perturbation theory (r2SCAN) gives Zn3CuLuCaAs4 (P3m1) (temperature: 900, bands: hse06, carriers: electrons, doping: 19) an electronic permittivity, as AMSET was given it of 13.3.
hybrid DFT (HSE06) predicts that ZrMg4N4 (Cmcm) has a computed least direct gap of 2.97 eV, a density of 3.49 g/cm³ and an energy above competing phases of 116 meV/atom.
Boltzmann equation in r2SCAN+U+rVV10 predicts that VF2 (P-3m1) (temperature: 300) (remark: without scattering by spins) has a mean lattice thermal conductivity at 300 K by the Boltzmann equation in r2SCAN+U of 23.30 W/(m K), a lattice thermal conductivity in its worst direction at 300 K by the Boltzmann equation in r2SCAN+U of 3.84 W/(m K) and a ratio of the lattice thermal conductivity in r2SCAN+U with dispersion forces at 300 K in the best direction to that in the worst of 8.6.
DFT (r2SCAN) gives Cu3Be2Zn (P4/mmm) a net moment of 0.00 μB/atom.
DFT (r2SCAN) predicts that YTb4N3 (R-3m) (remark: 4f moments left out) has a lead of parallel spins over the best other order of -8 meV per magnetic atom.
DFT (r2SCAN) gives the (100) surface of CsCuGeSe3 (P2221) (remark: may be polar) a surface energy of 0.40 J/m2.
r2SCAN+D4 gives GeSi2As (R-3m) a density of 3.84 g/cm³ and an energy above competing phases of 49 meV/atom.
HSE06 with spin-orbit coupling gives CsBiC2O6 (C2/c) a spin splitting at the conduction edge in HSE06 of 0.000 meV, a band gap with spin-orbit coupling in HSE06 of 4.68 eV, a spin splitting at the valence edge in HSE06 of 0.000 meV, a linear coefficient of the valence edge's spin splitting in HSE06 of 0.00 eV Å, a linear coefficient of the conduction edge's spin splitting in HSE06 of 0.00 eV Å and an excess of the least direct gap over the band gap with spin-orbit coupling in HSE06 of 0.01 eV.
r2SCAN+U gives NbCuO3 (R3c) a shear modulus of 41.6 GPa and a Young's modulus of 115 GPa.
r2SCAN+rVV10 gives chalcopyrite InAgTe2 (temperature: 300) a lattice thermal conductivity along c at 300 K by the Boltzmann equation in r2SCAN of 1.65 W/(m K). When it is measured, the thermal conductivity is 1.55 W/(m K) (chalcopyrite).
DFT (PBEsol) gives the Ta4O(0 1 0) surface (C2/m) a surface energy of 2.40 J/m2.
hybrid DFT (HSE06) gives SrCa(O2)2 (C2) a computed band gap of 5.30 eV.
r2SCAN, with independent particles gives BiRhHf (P6_3mc) a film's extinction coefficient k at 365 nm of 3.00 and a film's refractive index n at 365 nm of 3.05.
r2SCAN+rVV10 gives the SnTe3(1 1 4) surface (P4/mmm) a surface energy of 0.29 J/m2.
r2SCAN+rVV10 gives InTeO3F (Pnma) a shear modulus of 23 GPa and a Young's modulus of 58 GPa.
r2SCAN+U predicts that Mo2O11P2 (Pc) has a bulk modulus of 58 GPa.
evGW0 from r2SCAN gives Ca2SnGeTe4 (Cm) a least direct gap by evGW0 of 1.00 eV.
DFT (r2SCAN) gives ZnNiYSi2 (I-4m2) a phonon-limited resistivity at 300 K of 12.3 μΩ cm.
an optimally tuned hybrid (PBE-based) gives Re6Cu4Te3S8 (R-3c) a tuned share of exact exchange at short range of 26.5 % and a spread of the Wannier function that it's tuned on of 3.43 Å².
DFT (r2SCAN) gives Nb10Ru4O7 (P4/mmm) a bulk modulus of 248 GPa.
HSE06 with independent particles, at long wavelengths predicts that BiCrO3 (R3c) (wavelength: 193) has a long-wave refractive index by independent particles on HSE06's bands of 2.39 and a long-wave birefringence by independent particles on HSE06's bands of 0.043.
HSE06+D3 predicts that SF7B (Pnma) has a computed band gap of 7.62 eV.
r2SCAN+rVV10 predicts that WB2S4 (P63/mmc) has a bulk modulus of 57 GPa.
DFT (r2SCAN) gives the Ir2MgSc2Sb2(1 0 0) surface (P-4m2) a work function of 3.85 eV.
DFT (r2SCAN) gives sulvanite NbCu3Te4 (P-43m) a net moment of 0.00 μB/atom.
DFT (r2SCAN) gives the Au5ZrSc4(2 0 -1) surface (C2/m) (remark: perhaps lowered by a distortion) a surface energy of 1.31 J/m2.
DFT (r2SCAN) predicts that HfScAgO4 (Pnma) has a computed Kane energy of the transition across the least direct gap of 0.13 eV.
DFT (r2SCAN) gives the (001) surface of ThTc2SiC (Cmcm) a surface energy of 2.17 J/m2.
DFT (r2SCAN) gives NbYO4 (P2/c) a volume of 12.2 Å³/atom. In experiments on NbYO4 (C2/c), the volume is 12.36 Å³/atom (diffraction).
DFT (r2SCAN) predicts that the (0001) surface of Ca2Hg9Zn8 (R-3m) has a surface energy of 0.51 J/m2.
DFT (r2SCAN) predicts that the Ir3Si2(01-12) surface (R-3c) has a work function of 5.14 eV.
DFT (r2SCAN) gives SrGa2 (P6/mmm) a density of 4.90 g/cm³, an energy above competing phases of -55 meV/atom, a cohesive energy of 3.09 eV/atom and a states at Fermi level of 0.38 per eV per atom.